Compound & Symmetry & Case & experiment & Method & Remark & Result \\
\hline
BaAu$_2$Bi$_2$ & P2$_1$/m, No. 11 & on the lattice of BaAu2Sb2 & - & PET-OMat-S (machine-learned potential) & - & frequency of the lowest Γ-point optical mode (negative values denote imaginary frequencies) 29.41 cm⁻¹ \\
A15 V3Sn & Pm-3n & - & formation enthalpy -66.9 kJ/mol (cubic, 298 K) & GGA-PBEsol & - & E$_f$ -0.11 eV per atom \\
full-Heusler Ba$_2$AuSb & - & - & - & PBEsol+D3(BJ) & - & frequency of the lowest Γ-point optical mode (negative values denote imaginary frequencies) 48.62 cm⁻¹ \\
HfSn$_2$S$_5$Se & Cm, No. 8 & - & - & rVV10 & - & E$_f$ -0.80 eV per atom \\
alpha-PbBiVO$_5$ & - & at 7.5 GPa & - & GGA-PBEsol & - & frequency of the lowest Γ-point optical mode (negative values denote imaginary frequencies) 51.09 cm⁻¹; average high-frequency dielectric constant 6.117; zero-frequency electronic refractive index (directional average) 2.473 \\
A-La$_2$O$_3$ & - & +2% uniaxial strain along [1-100] & La2O3 (C-form, Ia-3): optical gap 5.6 eV (film, onset of strong absorption, UV absorption edge) & HSE06 & - & theoretical E$_g$^dir 5.401 eV \\
Zr$_4$CdGa & I422, No. 97 & +2% uniaxial strain along [110] & - & LDA & - & N(E) within ~0.2 eV of E$_F$ 1.035 states/eV per atom \\
KF$_2$ & I4/mmm, No. 139 & - & - & r2SCAN+SOC & - & atomic volume 16.3 Å³ per atom \\
TaIrSi & F-43m & - & - & rev-vdW-DF2 & - & theoretical VBM–CBM gap 0.80 eV \\
MgCdHgZnO4 & Cm & - & - & r²SCAN & - & ρ 6.879 g cm⁻³; nearest-neighbor distance averaged over all atoms 2.025 Å; unit-cell edge length a 11.20 Å; b 3.357 Å; lattice parameter c 6.072 Å; conventional unit-cell parameter β 99.27 degrees \\
orthorhombic WSnO$_4$ & - & - & volume 13.65 Å³/atom (diffraction) & r²SCAN & - & atomic volume 13.8 Å³ per atom \\
KMg$_4$Sb$_3$ & R-3m, No. 166 & - & - & mTASK & - & theoretical E$_g$^dir 2.326 eV \\
Rb$_2$Zn$_2$PAs & P-6m2, No. 187 & - & - & WC & - & theoretical E$_g$^dir 0.387 eV \\
InP & P4$_2$/mnm, No. 136 & - & InP (F-43m): band gap 1.34 eV (298 K) & WC & - & theoretical E$_g$^dir 0.592 eV \\
Pb3GeSe4 & P4/mmm & - & - & HSE06 & - & CBM effective mass 0.15 m0 \\
FrBaF$_3$ & R3c, No. 161 & - & - & PET-MAD-S 1.6 (machine-learned potential) & - & atomic volume 25.9 Å³ per atom \\
Pt2CuAl3 & P-3m1 & - & - & LDA & - & N(E) within ~0.2 eV of E$_F$ 0.209 states/eV per atom \\
Heusler Rh$_2$CuSn & Fm-3m, No. 225 & - & volume 14.51 Å³/atom (diffraction) & TM & - & atomic volume 14.5 Å³ per atom \\
Cd$_3$PbSe$_4$ & R3m, No. 160 & - & - & GGA-PBEsol & without LO-TO splitting & highest Γ-point phonon frequency 191 cm⁻¹ \\
In$_2$Al$_2$AsP$_3$ & P3m1, No. 156 & - & - & rSCAN & - & theoretical E$_g$^dir 1.469 eV \\
MnFe$_2$ZnN & P4/mmm, No. 123 & -1% biaxial strain in the (110) plane & - & r²SCAN & - & unit-cell edge length a 3.766 Å; lattice parameter c 3.977 Å; ρ 7.242 g cm⁻³; nearest-neighbor distance averaged over all atoms 2.055 Å; minimum first-shell distance around N 1.883 Å; maximum distance from N to its first-shell neighbors 1.989 Å \\
InGaTe2 & R-3m & - & - & GGA-PBEsol & - & electrical resistivity at 300 K 18.5 μΩ cm \\
Al$_6$PAs$_5$ & C222, No. 21 & +1.5% biaxial strain in the (001) plane & - & OFR2 & - & atomic volume 22.6 Å³ per atom \\
CaCu$_4$Sb$_2$ & R-3m, No. 166 & - & - & MACE-MPA-0 (machine-learned potential) & - & E$_f$ -0.24 eV per atom \\
Ti3Ru & P4/mmm & - & - & GGA-PBEsol & - & N(E) within ~0.2 eV of E$_F$ 1.263 states/eV per atom; mean carrier speed at the Fermi energy 2.849 10⁵ m/s; Drude ħω_p (rms average over x, y and z) 4.671 eV; basal-plane Drude plasma energy ħω_p 4.984 eV; intraband plasma frequency ω$_p$ (E ∥ c) 3.973 eV; ⟨ρλ⟩ (orientational average) 7.987 10⁻¹⁶ Ω m² \\
Ga$_3$AlSbP$_3$ & Pm, No. 6 & - & - & TPSS & doubtful: it includes the strain energy of another functional's geometry & E$_f$ -0.34 eV per atom \\
Hf$_3$PtS$_3$Se$_5$ & P3m1, No. 156 & -2% biaxial strain in the (0001) plane & - & rVV10 & - & frequency of the lowest Γ-point optical mode (negative values denote imaginary frequencies) 16.47 cm⁻¹ \\
LaTi$_2$Ga$_2$ & I4/mmm, No. 139 & - & - & PBEsol+DMFT & - & maximum long-time d-shell magnetic moment in the paramagnetic phase 0.550 μB; largest unscreened (instantaneous) d-shell local moment 1.713 μB; quasiparticle mass renormalization 1.440 \\
solid hydrogen peroxide (HO) & P41212 & +0.8% biaxial strain in the (110) plane & unstrained HO (P41212): volume 8.24 Å³/atom (diffraction) & rVV10 & - & atomic volume 7.7 Å³ per atom \\
YGa3Al2N6 & P-4m2 & on the lattice of ScGa3Al2N6 & - & r²SCAN & - & nearest-neighbor distance averaged over all atoms 1.933 Å; average distance from the Y site to its 4 nearest neighbors 2.174 Å \\
IrNiGeSi & Pmc2$_1$, No. 26 & - & - & HISS & - & atomic volume 13.5 Å³ per atom \\
HfNbVN$_3$ & Cm, No. 8 & - & - & GGA-PBEsol & - & compression modulus 300 GPa \\